First-principles data

B2 HfRh was studied in r²SCANh, where its net spin moment equals 0.2 μB/atom.

As measured, NaInO2 (R-3m) has a = 3.235 Å (rhombohedral delafossite, hexagonal setting). Within r²SCAN, rhombohedral sodium indate (No. 166) is found to have a unit cell dimension a of 3.241 Å and a lattice constant c of 16.317 Å.

In the lab, ThOS (P4/nmm) shows a band gap of 2.22 eV (single crystal, single-crystal optical absorption). Within CAM-B3LYP, tetragonal thorium oxysulfide (No. 129) (single point on the r2SCAN geometry) is found to have a theoretical band gap Eg of 5.0 eV.

As measured, Mn2Sb (P4/nmm) has a = 4.08, c = 6.56 Å (Cu2Sb type). Within revPBE, tetragonal Mn2Sb (P4/nmm) is found to have a unit cell dimension a of 3.974 Å and a lattice constant c of 6.539 Å.

Experimentally, ZrN (Fm-3m) has a volume of 11.99 Å³/atom (diffraction). Within PET-MAD (a learned potential that was trained on r²SCAN), at its own relaxed structure and not DFT's, cubic zirconium nitride is found to have a volume of 12 Å3/atom.

orthorhombic MgTe2O5 (No. 60) was studied in PBE0, where its theoretical band gap Eg equals 4.1 eV.

Experiment gives TlPbI3 (Cmcm) a band gap of 2.3 eV. Within revTPSS, TlPbI3 (Cmcm) is found to have a theoretical band gap Eg of 2.2 eV.

monoclinic NaCeP2Se6 (No. 14) was studied in revTPSS, where its net spin moment equals 0.1 μB/atom.

orthorhombic KGaSnSe4 (No. 23) was studied in revPBE+D3, where its volume equals 30 Å3/atom.

orthorhombic sodium ditungstate (No. 64) was studied in r²SCAN0, where its theoretical band gap Eg equals 6.7 eV.

As measured, USi3 (Pm-3m) has a = 4.035 Å (Cu3Au type). Within r²SCAN, cubic uranium trisilicide (No. 221) is found to have a unit cell dimension a of 4.005 Å.

Experiment gives EuS (Fm-3m) a C11 of 131 GPa (cubic, 77 K) and a C12 of 11 GPa (ultrasonic velocity). rock-salt EuS (Fm-3m) was studied in r²SCAN, where its isotropic modulus of rigidity equals 41.0 GPa, its aggregate Young's modulus equals 98.4 GPa, its isotropic Poisson ratio ν equals 0.200, its c11 equals 141 GPa, its c12 equals 11.2 GPa and its c13 equals 11.2 GPa.

tetragonal potassium azide was studied in B3LYP, where its theoretical band gap Eg equals 5.8 eV.

Measurements on AgInTe2 (I-42d) find a = 6.42, c = 12.59 Å (chalcopyrite, 298 K). chalcopyrite silver indium telluride was studied in PBE+D3, where its unit cell dimension a equals 6.470 Å and its lattice constant c equals 12.789 Å.

When MgTe (P63mc) is measured, the band gap is 3.49 eV (β, wurtzite, direct). wurtzite magnesium telluride (geometry optimized at the r²SCAN+rVV10 level) was studied in HSE06 with spin-orbit coupling, where its theoretical minimum direct energy gap equals 3.09 eV.

monoclinic chromium(II) sulfide was studied in HSE06+D3 (remark: D3 may have made this false; in its own antiferromagnetic order), where its net spin moment equals 0.0 μB/atom.